First-principles data

BaSbO2Cl [Cmcm]; r2SCAN; average volume per atom: 21.1 A^3/atom [measured: volume = 20.63 Å³/atom (diffraction)]
L21 SnPd2Tb; PBEsol; a: 6.697 Å; mass per unit volume: 10.85 g cm⁻³; average nearest-neighbor distance: 2.900 Å; shortest nearest-neighbor distance: 2.900 Å [measured: a = 6.736 Å (diffraction)]
Ru2SrGeAs [I4mm], substitutional gold on the ruthenium site (Au_Ru), 1 in every 10 substituted; PBEsol; ΔE_sub: 0.35 eV
W4Ta5 [I4/mmm], (110) slab, 20.5 Å thin film; r2SCAN; average nearest-neighbor distance: 2.753 Å; height difference between the highest and lowest nuclei in the film: 18.22 Å; shortest nearest-neighbor distance: 2.733 Å
MgNi2O4 [Cmcm], neutral F interstitial, 42-atom cell; PBEsol+DMFT; largest lasting magnetic moment of any d shell in the paramagnetic regime: 1.481 μ_B; largest instantaneous d-shell magnetic moment: 1.691 μ_B
Mo3V4 [R-3m], (0001) slab, 18.6 Å thin film; HSE06; average DOS within approximately ±0.2 eV of the Fermi level: 0.731 states/eV per atom
AlScGa3InN6 [R3], neutral vacancy on the nitrogen sublattice (V_N) (next to 3 Ga and 1 Sc), 24-atom supercell, referenced to the pure elements; PET-MAD-S 1.6 (machine-learned potential); formation enthalpy: 3.03 eV
Ba7Sb4O [C2/m], neutral vacancy on the barium sublattice (V_Ba) (site 4 of 4), 36-atom supercell, referenced to the pure elements; PET-OMat-S (machine-learned potential); formation enthalpy: 2.16 eV
SnAu2SrS4 [I222]; HSE06; hole effective mass (harmonic mean over directions): 0.688 m₀
TaNb2W2Mo [Amm2], (010) surface, 6.8 Å film; r2SCAN+SOC; surface energy γ: 2.98 J/m²
L12 FePd3 [Pm-3m], Ni substituting for Fe, 12.5% Ni; HSE06; average DOS within approximately ±0.4 eV of the Fermi level: 0.453 states/eV per atom; spin polarisation in the vicinity of the Fermi level: -39.39 %; total magnetic moment per cell: 34.69 μ_B; maximum local spin moment: 3.839 μ_B
Zn3Ta [P6_3/mmc]; r2SCAN+SOC; average volume per atom: 14.7 A^3/atom
Cd2Zn5S7 [R3m], I substituting for S (site 5 of 7), 1 in 21; r2SCAN+D4; ΔE_sub: 2.65 eV
alpha-CrSr2O4, (001) slab, 12.6 Å thin film; r2SCAN; magnetization M: 0.29 μB per atom
RuAg2Br6, neutral vacancy on the ruthenium sublattice (V_Ru) in a sheet, 36 atoms/cell; HSE12s (remark: doubtful); computed maximum bandgap in the neighbourhood of the Fermi energy: 0.746 eV; total magnetic moment per cell: 2 μ_B
Mo2VSe5Te [Cm], sheet, 1 layer; HSE06+D3(BJ) (remark: doubtful); electron affinity χ: 5.12 eV